First-principles data

Formula, Symmetry, Case, Functional, Remark, Result, experiment
MgIn2S4, Imma, on the r2SCAN structure, G0W0@HSE06, -, calculated least direct gap 2.47 eV, -
Ca₂AlTaO₆, P2₁/c, -, HSEsol, "of the electrons alone, at long wavelengths", refractive index 1.96; birefringence 0.0127, -
3R-copper(I) aluminate, -, -, revPBE, -, formation energy -1.91 eV per atom, -
manganese(II) tungstate, P2/c, -, SCAN, -, calculated least direct gap 1.95 eV, -
tetragonal triuranium silicide, -, -, PBE0, -, volume 18.6 Å³ per atom, volume = 19.77 Å³/atom (diffraction)
copper(I) hydride, P6₃mc, -, vdW-DF-cx, -, volume 7.8 Å³ per atom, volume = 8.36 Å³/atom (diffraction)
dilithium tetraborate, I4₁cd, -, HSE06+D3, -, elastic constant C33 47.5 GPa; elastic constant C44 58.8 GPa; elastic constant C66 59.1 GPa, "C33 = 54.2 GPa (single crystal, 298 K), C44 = 57.5 GPa (single crystal, 298 K, plate resonance), C66 = 47.4 GPa"
rock-salt sodium bromide, Fm3̄m, -, OFR2, -, longitudinal speed of sound 3.60 km/s; transverse speed of sound 2.06 km/s; Debye temperature 230 K, "longitudinal speed of sound = 3.284 km/s (298 K), transverse speed of sound = 1.912 km/s (NaCl structure, polycrystal, derived from elastic constants and density, VRH average), Debye temperature = 225 K (rocksalt, calorimetric, low-temperature limit)"
strontiofluorite (strontium fluoride), -, -, LAK, -, longitudinal speed of sound 5.54 km/s; transverse speed of sound 3.02 km/s; Debye temperature 395 K, "longitudinal speed of sound = 5.249 km/s (fluorite, 298 K, Hill average of single-crystal constants, ultrasonic pulse), transverse speed of sound = 2.84 km/s (fluorite, polycrystal), Debye temperature = 378 K (cubic, single crystal)"
rock-salt lanthanum nitride, Fm3̄m, -, GGA-PBEsol, -, lattice constant a 5.252 Å, a = 5.3 Å (NaCl type)
chlorargyrite (silver(I) chloride), -, structure relaxed at the r²SCAN level, HSE, -, calculated least direct gap 4.53 eV, smallest direct gap = 5.15 eV
Li₂PbGeS₄, I4̄2m, -, BEEF-vdW, -, formation energy -0.86 eV per atom, -